* rock-salt EuSe: revPBE spin moment of Eu 6.82 μB [measured: ordered moment = 6.96 μB (NaCl type, for Eu, extrapolated to 0 K)]
* B1 RbCl: optB86b-vdW (remark: without LO-TO splitting) top optical phonon 123 cm⁻¹ [measured: RbCl (Fm-3m): highest zone-centre phonon = 118 cm⁻¹ (film, far-infrared transmission)]
* claudetite (As₂O₃) in P2₁/c: LDA lattice constant a 4.401 Å, lattice constant b 12.399 Å, lattice constant c 6.480 Å, cell angle β 126.22 degrees [measured: a = 4.546, b = 13.001 Å (X-ray diffraction, on the paper's own axes)]
* HoAu₂ in I4/mmm: vdW-DF3-opt2 volume 20.3 Å³ per atom [measured: volume = 20.15 Å³/atom (diffraction)]
* cubic FeGe: optB88-vdW longitudinal speed of sound 5.52 km/s, transverse speed of sound 3.02 km/s, Debye temperature 429 K [measured: Debye temperature = 390 K (cubic B20, single crystal, calorimetric, low-temperature specific heat)]
* Cs₃As in P6₃cm: revPBE+D3 energy of formation -0.24 eV per atom
* InVO4 in Cmcm: PBE0, Reuss's bound, as under hydrostatic pressure bulk modulus 85 GPa [measured: bulk modulus = 69 GPa (powder, synchrotron X-ray diffraction in a diamond-anvil cell)]
* AlB2-type HfB₂: HSE06 volume 9.9 Å³ per atom [measured: volume = 9.90 Å³/atom (diffraction)]
* CsBiGeS4 in P21/c: HSE06 energy of formation -0.72 eV per atom
* α-Al₂O₃: HSE06+D3 static permittivity 9.5 [measured: static permittivity = 10 (substrate, at 10 GHz)]
* cubic BaTiO₃: revPBE calculated least direct gap 1.90 eV [measured: band gap = 3.41 eV (thermal gap from high-temperature equilibrium conductivity (above 600 C), conductivity minimum vs PO2)]
* defect chalcopyrite ZnGa2S4 in I-4: PBE lattice constant a 5.369 Å, lattice constant c 10.511 Å [measured: a = 5.274, c = 10.44 Å (thiogallate)]